Computed values

Within WC, the (110) bcc tantalum metal surface (13.9 Å thin film) (remark: doubtful: it includes the strain energy of another functional's geometry) is found to have a surface energy per unit area of 2.56 J m⁻². Measurements on Ta (bcc, Im-3m) find a mean surface energy of 2.9 J/m² (value for 0 K). Within PBE, the (100) surface of TiW2 intermetallic in Fmmm (4.7 Å thin film) (remark: doubtful) is found to have an electron work function of 3.60 eV. The (11-20) surface of CaAgAs in P63/mmc (11.1 Å film) was studied in PBEsol, where its surface energy per unit area equals 0.97 J m⁻². the gallium aluminum oxide GaAlO3 in Cm was studied in PBE, where its mean separation ⟨d⟩ between aluminum and its 4 closest neighbors equals 1.862 Å. Within LDA, the (0001) α-quartz silicon dioxide surface in P3_121 (5.5 Å thin film) (remark: doubtful: it includes the strain energy of another functional's geometry) is found to have a surface energy per unit area of 2.51 J m⁻². Experiment gives SiO2 (quartz, P3121) a mean surface energy of 0.78 J/m² (powder). Within HSE06+D4, a neutral vacancy on the oxygen sublattice in magnesium orthosilicate in Fd-3m (56-site supercell) is found to have a computed largest gap near EF of 4.173 eV and a computed gap between the highest occupied and lowest unoccupied levels of 4.173 eV. Experimentally, undoped Mg2SiO4 (forsterite, Pnma) has a band gap of 8.8 eV (298 K, approximate value). Substitutional silicon on the arsenic site in paradamite (HZn2AsO5) (1 of 4 replaced) was studied in r2SCAN+D4, where its substitution energy equals -2.45 eV. the (001) B1 potassium fluoride surface (16.0 Å thin film) was studied in PBE+D4 (remark: doubtful: it includes the strain energy of another functional's geometry), where its surface energy per unit area equals 0.22 J m⁻². the (001) aluminum surface in Fm-3m (12.1 Å thin film) was studied in PBE, where its mean nearest-neighbour distance equals 2.849 Å, its slab thickness between the outermost nuclei equals 10.14 Å and its shortest interatomic distance equals 2.833 Å. Within PBEsol, Ti4CN3 in P4/mmm is found to have a DOS within ~0.4 eV of EF of 0.360 states/eV per atom. the (0001) D019 Cd3Mg surface in P6_3/mmc (7.5 Å thin film) was studied in PBEsol, where its electron work function equals 4.08 eV. The (010) surface of zirconium titanium niobium nitride ZrTiNbN3 in Imm2 (8.9 Å thin film) was studied in PBEsol (remark: doubtful: it includes the strain energy of another functional's geometry), where its surface energy per unit area equals 1.59 J m⁻². A sheet of CdI2-type hafnium disulphide (layer number N = 1) was studied in LDA, where its E_vac − E_CBM equals 5.41 eV. Within WC, the (110) surface of Ti2AuCu intermetallic in P4mm (9.0 Å thin film) is found to have a DOS within ~0.2 eV of EF of 0.846 states/eV per atom. The (001) surface of titanium chromium nitride Ti2CrN3 in Immm (8.8 Å thin film) was studied in PBEsol, where its electron work function equals 3.40 eV. Within PBE, a (010) film of titanium monosilicide (about 8 Å thick, with molybdenum in place of the outermost titanium) is found to have a computed electronic band gap of 0.00 eV. Within mBJ, the magnesium cadmium zinc oxide MgCdZn3O5 in Cm (remark: doubtful) is found to have a directionally averaged hole effective mass (harmonic mean) of 1.131 mₑ. Within PW91, Zr6CN5 in C2/m is found to have a DOS within ~0.4 eV of EF of 0.293 states/eV per atom. Within PBE, the (110) surface of AuGaAl intermetallic in F-43m (4.3 Å thin film) is found to have a DOS within ~0.2 eV of EF of 0.514 states/eV per atom. A neutral vacancy on the magnesium sublattice in magnesium zinc oxide MgZnO2 in P3m1 (biaxially strained by -1% in the (0001) plane, cell of 36 atoms) was studied in WC, where its net spin magnetisation per cell equals 2 Bohr magnetons and its largest local spin magnetic moment μ_spin equals 0.324 Bohr magnetons. Within AM05, the (010) surface of scandium indium aluminum nitride Sc2In2AlN5 in Imm2 (9.1 Å thin film) (remark: doubtful: it includes the strain energy of another functional's geometry) is found to have a surface energy per unit area of 1.08 J m⁻². lead(II) selenide in I4/mmm was studied in rev-vdW-DF2, where its atomic volume equals 29.3 Å³ per atom. As measured, PbSe (Fm-3m) has a volume of 28.71 Å³/atom (diffraction). A (100) film of HfO2 (about 9 Å thick, with Zr for the outermost Hf) was studied in PBEsol, where its computed Eg^dir equals 3.023 eV. Within LDA, a sheet of In2SeS in P3m1 (thickness of 4 layers) (remark: doubtful) is found to have a VBM depth below vacuum of 6.11 eV.